compound, space group, system, method, remark, result, lab value
GePN3, P21, -, Boltzmann equation in the hybrid HSE06, -, "share of the lattice thermal conductivity that is tunnelling between modes at 300 K by the Boltzmann equation in HSE06 0.12 %; ratio of the best direction's lattice thermal conductivity to the worst's at 300 K by the Boltzmann equation in HSE06 1.30; lattice thermal conductivity in its worst direction at 300 K by the Boltzmann equation in HSE06 50.47 W/(m K); mean width of the phonons, as a share of their frequency, at 300 K by the Boltzmann equation in HSE06 0.50 %; mean lattice thermal conductivity in HSE06 at 300 K 57.7 W/(m K)", -
sillenite-type Bi12TiO20, -, -, DFT-r2SCAN, -, shear modulus 32 GPa; Young's modulus 81 GPa, -
NaMgH3, Pnma, -, r2SCAN+rVV10, -, volume 10.9 Å³/atom, volume = 11.39 Å³/atom (diffraction)
Sc5GeS5, C2/m, (101) surface, r2SCAN+rVV10, -, surface energy 0.85 J/m2, -
Tm2Ta3Si4 (thulium tantalum silicide), P2_1/c, -, DFT-r2SCAN, -, volume 17.4 Å³/atom, -
NaAu4Ga2, P21/c, (100) surface, DFT-r2SCAN, -, surface energy 0.70 J/m2, -
M-fergusonite LuNbO4, -, -, "G0W0@r2SCAN, with spin-orbit coupling where it matters, averaged at 300 K, over all directions", -, mean electron mass by G0W0 2.03 mₑ, -
Cu2SnSe2S, Cc, temperature: 300, DFT-r2SCAN, without scattering by electrons, lattice thermal conductivity in its best direction at 300 K by the Boltzmann equation in r2SCAN 6.73 W/(m K); mean lattice thermal conductivity with one isotope of each element at 300 K by the Boltzmann equation in r2SCAN 6.35 W/(m K); lattice thermal conductivity along a at 300 K by the Boltzmann equation in r2SCAN 6.73 W/(m K); lattice thermal conductivity along b at 300 K by the Boltzmann equation in r2SCAN 6.02 W/(m K); lattice thermal conductivity along c at 300 K by the Boltzmann equation in r2SCAN 6.27 W/(m K), -